compound, symmetry, system, method, remark, result, experiment
Cu2FN, "P-4m2, No. 115", -, GGA-PBEsol, -, unit cell dimension a 2.875 Å; cell length c 5.543 Å; mass per unit volume 5.801 g/cm^3; mean nearest-neighbor separation 1.930 Å, -
Ag3Al5, "P4/mmm, No. 123", -, r²SCAN, -, unit cell dimension a 4.048 Å; cell length c 8.077 Å; mass per unit volume 5.752 g/cm^3; mean nearest-neighbor separation 2.858 Å; shortest Al–X distance (X in the first shell) 2.857 Å; longest center-to-vertex distance in the Al coordination polyhedron 2.862 Å, -
Cd3Pr, "R-3m, No. 166", under biaxial strain of +1% in the (0001) plane, GGA-PBE, -, unit cell dimension a 5.261 Å; cell length c 12.68 Å; mass per unit volume 7.839 g/cm^3; mean nearest-neighbor separation 3.159 Å; shortest Cd–X distance (X in the first shell) 3.149 Å; longest center-to-vertex distance in the Cd coordination polyhedron 3.222 Å, -
GeO8Si3, "C2, No. 5", uniaxial strain ∥ [010]: -1%, GGA-PBEsol, -, unit cell dimension a 7.122 Å; b-axis lattice constant 7.039 Å; cell length c 7.007 Å; mass per unit volume 2.693 g/cm^3; mean nearest-neighbor separation 1.634 Å; shortest Ge–X distance (X in the first shell) 1.741 Å, -
O9Pb3Ti2Zr, "Pmm2, No. 25", uniaxial strain ∥ [100]: +0.75%, GGA-PBEsol, -, unit cell dimension a 3.993 Å; b-axis lattice constant 11.78 Å; cell length c 4.246 Å; mass per unit volume 7.920 g/cm^3; mean nearest-neighbor separation 2.022 Å; shortest Pb–X distance (X in the first shell) 2.479 Å, -
NiPt, "R-3m, No. 166", non-spin-polarized, GGA-PBEsol, -, unit cell dimension a 2.674 Å; cell length c 25.11 Å; mass per unit volume 16.26 g/cm^3; mean nearest-neighbor separation 2.490 Å, -
TaWS2Se2, P3m1, +1.5% biaxial strain in the (0001) plane, PBE+D3(BJ), -, unit cell dimension a 3.338 Å; cell length c 12.29 Å; mass per unit volume 8.216 g/cm^3; mean nearest-neighbor separation 2.491 Å; shortest S–X distance (X in the first shell) 2.437 Å; longest center-to-vertex distance in the S coordination polyhedron 2.462 Å, -
CdGeMgO6Sn, "R3, No. 146", -, r²SCAN, -, unit cell dimension a 5.247 Å; cell length c 13.79 Å; mass per unit volume 6.424 g/cm^3; mean nearest-neighbor separation 1.969 Å; shortest O–X distance (X in the first shell) 1.891 Å; longest center-to-vertex distance in the O coordination polyhedron 2.056 Å, -
potassium bromoplatinite, "P4/mmm, No. 123", under biaxial strain of +0.8% in the (001) plane, GGA-PBE, -, unit cell dimension a 7.559 Å; cell length c 4.462 Å; mass per unit volume 3.862 g/cm^3; mean nearest-neighbor separation 2.759 Å; shortest Br–X distance (X in the first shell) 2.467 Å; longest center-to-vertex distance in the Br coordination polyhedron 2.467 Å, "unstrained K2PtBr4 (P4/mmm): a = 7.35, c = 4.326 Å (cell quoted from ICSD 6063)"
As3Ga2In3P2, "R3m, No. 160", -, r²SCAN, -, unit cell dimension a 4.134 Å; cell length c 50.90 Å; mass per unit volume 5.095 g/cm^3; mean nearest-neighbor separation 2.497 Å; shortest Ga–X distance (X in the first shell) 2.444 Å; longest center-to-vertex distance in the Ga coordination polyhedron 2.509 Å, -
2H-copper(I) gallium oxide, "P63/mmc, No. 194", -, GGA-PBE, -, unit cell dimension a 3.022 Å; cell length c 11.57 Å; mass per unit volume 6.001 g/cm^3; mean nearest-neighbor separation 1.910 Å; shortest O–X distance (X in the first shell) 1.873 Å; longest center-to-vertex distance in the O coordination polyhedron 2.020 Å, CuGaO2 (R-3m): density 6.034 g/cm³ (X-ray)
AuCl4Sc, "C2/m, No. 12", 6 GPa, PBE+D3(BJ), -, unit cell dimension a 10.97 Å; b-axis lattice constant 3.623 Å; cell length c 6.373 Å; mass per unit volume 5.113 g/cm^3; mean nearest-neighbor separation 2.493 Å; shortest Cl–X distance (X in the first shell) 2.465 Å, -
Al4F3N3, "C2, No. 5", under biaxial strain of +2% in the (001) plane, GGA-PBE, -, unit cell dimension a 9.666 Å; b-axis lattice constant 4.729 Å; cell length c 5.272 Å; mass per unit volume 3.343 g/cm^3; mean nearest-neighbor separation 1.892 Å; shortest Al–X distance (X in the first shell) 1.866 Å, -
MnO6OsSr2, "I4/m, No. 87", -, PBE+U, -, unit cell dimension a 5.652 Å; cell length c 8.201 Å, -
CMoNTa, "P3m1, No. 156", -, GGA-PBE, -, unit cell dimension a 2.934 Å; cell length c 5.784 Å; mass per unit volume 11.66 g/cm^3; mean nearest-neighbor separation 2.199 Å; shortest N–X distance (X in the first shell) 2.216 Å; longest center-to-vertex distance in the N coordination polyhedron 2.255 Å, -
Ge3Mo5, "I4/mcm, No. 140", under biaxial strain of -1.6% in the (001) plane, GGA-PBE, -, unit cell dimension a 9.733 Å; cell length c 5.059 Å; mass per unit volume 9.667 g/cm^3; mean nearest-neighbor separation 2.552 Å; shortest Ge–X distance (X in the first shell) 2.530 Å; longest center-to-vertex distance in the Ge coordination polyhedron 2.863 Å, "unstrained Ge3Mo5 (I4/mcm): a = 9.845, c = 4.965 Å (single crystal, single-crystal diffraction)"
Al2B3N2P3, Cm, -, LDA, -, unit cell dimension a 19.31 Å; b-axis lattice constant 3.004 Å; cell length c 4.096 Å; mass per unit volume 2.957 g/cm^3; mean nearest-neighbor separation 1.764 Å; β (conventional cell) 101.4 °, -
ilmenite-type magnesium metastannate, "R-3, No. 148", 3 GPa, GGA-PBEsol, -, unit cell dimension a 5.252 Å; cell length c 13.98 Å; mass per unit volume 5.701 g/cm^3; mean nearest-neighbor separation 2.034 Å; average distance from the Sn site to its 6 nearest neighbors 2.082 Å, "MgSnO3 (rhombohedral, R-3) at ambient pressure: a = 5.234 Å"
HfNb2O9Pb3, "Cmmm, No. 65", under biaxial strain of -1% in the (100) plane, LDA, -, unit cell dimension a 5.796 Å; b-axis lattice constant 16.88 Å; cell length c 3.992 Å; mass per unit volume 9.606 g/cm^3; mean nearest-neighbor separation 2.159 Å; shortest O–X distance (X in the first shell) 1.985 Å, -
rutile-type tungsten(IV) oxide, -, -, GGA-PBEsol, doubtful, unit cell dimension a 4.954 Å; average distance from the W site to its 6 nearest neighbors 2.013 Å, -
AlGaInN3, "Cm, No. 8", under biaxial strain of -1.2% in the (010) plane, GGA-PBE, -, unit cell dimension a 12.08 Å; b-axis lattice constant 3.322 Å; cell length c 7.760 Å; mass per unit volume 5.601 g/cm^3; mean nearest-neighbor separation 1.947 Å; shortest Al–X distance (X in the first shell) 1.849 Å, -
K2MoO6Zr, "P4/mmm, No. 123", 6 GPa, r²SCAN, -, unit cell dimension a 3.998 Å; cell length c 8.035 Å; mass per unit volume 4.672 g/cm^3; mean nearest-neighbor separation 2.115 Å; shortest O–X distance (X in the first shell) 1.840 Å; longest center-to-vertex distance in the O coordination polyhedron 1.999 Å, -
NbWS4, Cm, -, PBE+D3(BJ), -, unit cell dimension a 11.92 Å; b-axis lattice constant 3.230 Å; cell length c 5.609 Å; mass per unit volume 6.309 g/cm^3; mean nearest-neighbor separation 2.417 Å; β (conventional cell) 99.15 °, -
AsBFe2Nd, "Cmcm, No. 63", -, GGA-PBE, -, unit cell dimension a 3.988 Å; b-axis lattice constant 10.69 Å; cell length c 6.930 Å, -